Compound  Symmetry  Case  Method  Remark  Result  measured
CsInCl2  Cmcm  on the lattice of CsAgCl2  HSE06 hybrid DFT  -  theoretical bandgap 2.07 eV  -
Cu2MnSnO4  Pmn21  -  r2SCAN meta-GGA  -  magnetization M 0.62 μB per atom  -
Cd3Se2Te  P3m1  P3m1 order with 33% unlike pairs  DFT (PBEsol)  -  formation energy -0.48 eV per atom  -
zinc-blende InAs  F-43m  -  HSE06 hybrid DFT  -  theoretical bandgap 0.37 eV  band gap = 0.35 eV (bulk)
Hf2ZrNbO8  P-4m2  +1.2% biaxial strain in the (001) plane  DFT (PBEsol)  -  lattice parameter a 3.599 Å; length of lattice vector c 10.14 Å; theoretical density 8.462 g/cc; average nearest-neighbour interatomic distance 2.069 Å; minimum first-shell distance around Zr 2.082 Å; longest Zr bond length in the first coordination shell 2.082 Å  -
antimony (Sb)  Im-3m  -  PBE+D3(BJ)  -  theoretical density 7.847 g/cc; average nearest-neighbour interatomic distance 3.223 Å; lattice parameter a 3.721 Å; shortest distance between antimony and a neighbouring atom 3.223 Å  Sb (trigonal, R-3m): density = 6.691 g/cm³ (single crystal, 298 K)
Ga3P2As  Cc  -2% biaxial strain in the (001) plane  DFT-LDA  doubtful  average electron effective mass 0.24 m_e  -
MgCo6Si6  P6/mmm  -  MACE-MPA-0 (machine-learned potential)  -  cell volume per atom 11.9 Å3/atom  -
CaCdAsBr  P-6m2  on the lattice of CaCdAsCl  MACE-MPA-0 (machine-learned potential)  -  Voigt–Reuss–Hill shear modulus 7.16 GPa; modulus of elasticity (Hill average) 20.61 GPa; elastic stiffness coefficient c11 77.49 GPa; elastic stiffness coefficient c12 76.50 GPa; elastic stiffness coefficient c13 22.39 GPa; elastic stiffness coefficient c33 114.2 GPa  -
CuIn2  P-3m1  at 4 GPa  r2SCAN meta-GGA  without LO-TO splitting  ω_max(Γ) 193 cm⁻¹  -
Tm2CoNi2  Cmce  -  DFT (PBE)  -  cell volume per atom 16.8 Å3/atom  -
trirutile-type magnesium tantalate  -  -  DFT (PBEsol)  -  lattice parameter a 4.727 Å; length of lattice vector c 9.178 Å; theoretical density 7.808 g/cc; average nearest-neighbour interatomic distance 1.990 Å  a = 4.719, c = 9.2 Å (tri-rutile, powder, diffraction)
PbSi3C2Ge2  Cmm2  -  PET-MAD-S 1.6 (machine-learned potential)  -  lowest optical-branch frequency at the BZ center (negative for an imaginary mode) 60.82 cm⁻¹  -
La2I3Br3  P-6  -  DFT (PBEsol)  -  cell volume per atom 33.7 Å3/atom  -
HfZr2TiSe8  Amm2  -  DFT (PBE)  -  theoretical smallest direct gap 0.585 eV  -
wurtzite beryllium telluride  P63mc  -  PBE0  -  theoretical bandgap 3.62 eV  BeTe (zinc blende, F-43m): band gap = 2.8 eV (300 K, indirect, optical reflection)
rock-salt rubidium iodide  -  at 1 GPa  PBEsol+SOC  -  theoretical smallest direct gap 3.534 eV  RbI (rocksalt, Fm-3m) at ambient pressure: band gap = 6.1 eV
Zr5C2N3  C2/m  -  SevenNet-0 (machine-learned potential)  -  Voigt–Reuss–Hill shear modulus 119.9 GPa; modulus of elasticity (Hill average) 306.9 GPa; Voigt-Reuss-Hill Poisson ratio ν_VRH 0.280; polycrystalline longitudinal sound velocity 7.562 km/s; transverse acoustic velocity vT in polycrystalline form 4.183 km/s; Debye temperature ΘD from the average sound velocity 595.5 K  -
cubic cadmium sulphide  F-43m  -1.5% biaxial strain in the (110) plane, other dimensions held  GW (G₀W₀@PBE)  -  theoretical smallest direct gap 1.986 eV  unstrained CdS (β, zincblende, F-43m): band gap = 2.5 eV
In4As3N  P-43m  -  DFT (PBEsol)  doubtful  N(E) within ~0.2 eV of EF 0.096 states/eV per atom  -
Al5NP3As  Imm2  -  DFT (PBEsol)  -  bulk modulus 95 GPa  -
ScCuOTe  Pmm2  +1% biaxial strain in the (001) plane  SevenNet-l3i5 (machine-learned potential)  -  strain energy 1.864 meV/atom; average in-plane normal stress (+ tensile, − compressive) 1.602 GPa  -
TiSn3S8  R-3m  -  r2SCAN meta-GGA  -  formation energy -0.70 eV per atom  -
CsYSn2O6  P4/mmm  -  PET-OMat-S (machine-learned potential)  -  bulk modulus 137 GPa  -
divanadium nitride (V2N)  P42/mnm  on the lattice of Ti2N  DFT (PBE)  -  average nearest-neighbour interatomic distance 2.075 Å; average distance from the V site to its 3 nearest neighbors 2.081 Å  -
MnVAsSb  P3m1  -  DFT (PBEsol)  -  N(E) within ~0.2 eV of EF 0.755 states/eV per atom; mean carrier speed at the Fermi energy 2.124 10⁵ m/s; spin polarisation in the vicinity of the Fermi level -10.46 %; largest atomic spin magnetic moment 2.645 Bohr magnetons  -
low cristobalite (silica)  -  +1.2% uniaxial strain along [100]  r2SCAN meta-GGA  -  hole effective mass (harmonic mean over directions) 1.825 m_e; strain energy 0.094 meV/atom; σ (uniaxial, tension positive) 0.660 GPa  -
lithium phosphate (Li3PO4)  Pmn21  on the lattice of Li3VO4  r2SCAN meta-GGA  -  theoretical smallest direct gap 6.377 eV  unstrained Li3PO4 (γ, Pnma): band gap = 8.0 eV (single crystal)
Al5BN3P3  Cm  at 3 GPa  DFT (PBEsol)  -  longest Al bond length in the first coordination shell 2.291 Å; volume change -2.416 %  -
Ru3Ir2Co  P-3m1  -  DFT (PBEsol)  -  lattice parameter a 2.660 Å; length of lattice vector c 12.90 Å; theoretical density 15.68 g/cc; average nearest-neighbour interatomic distance 2.607 Å; minimum first-shell distance around Co 2.554 Å; longest Co bond length in the first coordination shell 2.660 Å  -
CsHgBr3  Pm-3m  at 0.5 GPa  DFT (PBE)  -  cell volume per atom 36.0 Å3/atom  CsHgBr3 (Pm-3m) at ambient pressure: volume = 38.42 Å³/atom (diffraction)
AlBNP  P-6m2  -  PBE+D3(BJ)  doubtful  mean electronic dielectric constant ε∞ 11.30  -